DFT results

LiLuSTe [P3m1] by DFT (LDA) => calculated band gap 1.5 eV
VSnO2 (vanadium tin oxide) [R-3m] by HSE03 => calculated band gap 0.0 eV
SrSn2Se3 (strontium tin selenide), (010)-oriented slab, slab thickness of about 11 Å, indexed in the ordered cell, Se atoms nearest the surface replaced with S by HSE12 => calculated band gap 1.6 eV
MgRuO4 (magnesium ruthenium oxide) [P2/c], (001) facet, slab thickness = 7.6 Å by HSE03 (remark: doubtful) => calculated band gap 0.7 eV
Ba4GaFeSe2 [Pm] by PBEsol+DMFT => calculated band gap 0.0 eV
Mg2SiO4 [Fddd], (010) facet, slab thickness = 7.0 Å by DFT-PBEsol => calculated band gap 3.4 eV; vs experiment: bulk Mg2SiO4 (forsterite, Pnma): band gap = 8.7 eV (300 K, normal-incidence specular reflectance)
NaScAs2O7 [C2] by DFT-HSE06 => calculated band gap 5.8 eV
W-Ru-Ir compound W3RuIr2 [P4/mmm], (101) facet, slab thickness = 10.7 Å by HISS => calculated band gap 0.0 eV
IrNiSe4 (iridium nickel selenide) [C2/m], atomically thin sheet, number of layers: 1 by rev-vdW-DF2 => calculated band gap 0.0 eV
B4As3P [P63mc] by DFT-PBEsol => calculated band gap 0.9 eV
K2Na2ZnCd3Bi2Sb2 [Cm] by DFT-HSE06 => calculated band gap 0.0 eV
Sc2Pt4AlGe (scandium platinum aluminum germanide) [Amm2], (010) facet, slab thickness = 3.5 Å by optB88-vdW => calculated band gap 0.0 eV
SrAuZnSi2 (strontium gold zinc silicide) [I-4m2], (100) facet, slab thickness = 4.3 Å by DFT-HSE06 => calculated band gap 0.0 eV
Ag2CdGeTe3S [P1] by DFT-HSE06 => calculated band gap 1.1 eV
ordered InAs0.5Sb0.5 [Pmc21], (110) facet, slab thickness = 11.6 Å by TM => calculated band gap 0.7 eV; vs experiment: InAs0.5Sb0.5 (alloy, zinc blende, F-43m): band gap = 0.11 eV (film, 5 K, magneto-infrared transmission)
RbK2I3 (rubidium potassium iodide) [P-3m1], (10-10) facet, slab thickness = 13.1 Å by HSE03 => calculated band gap 3.3 eV
Zr-Ga-Al compound ZrGa2Al3, (001)-oriented slab, slab thickness of about 12 Å, indexed in the ordered cell, Al atoms nearest the surface replaced with Zn by DFT-HSE06 => calculated band gap 0.0 eV
BaSrPtSi [R3m] by DFT-HSE06 => calculated band gap 0.0 eV
Nb2RhCo [P4/mmm], (110) surface, 4.0 Å film by DFT-HSE06 => calculated band gap 0.0 eV
InAlSe2 [I4/mcm], (100) surface, 4.1 Å film by HSE12 => calculated band gap 0.6 eV
NaGeP [P63mc], (11-20) surface, 3.6 Å film by DFT-r2SCAN => calculated band gap 1.1 eV
Gd2O3 (gadolinium oxide), (11-20)-oriented slab, approx. thickness 7 Å, Sc instead of the outermost Gd by HISS => calculated band gap 4.8 eV
CuAlSe2 [R3m], (11-20) surface, 11.9 Å film by DFT-HSE06 => calculated band gap 1.4 eV; vs experiment: bulk CuAlSe2 (I-42d): band gap = 2.65 eV
V-Fe compound V2Fe [P-3m1] by DFT-HSE06 => calculated band gap 0.0 eV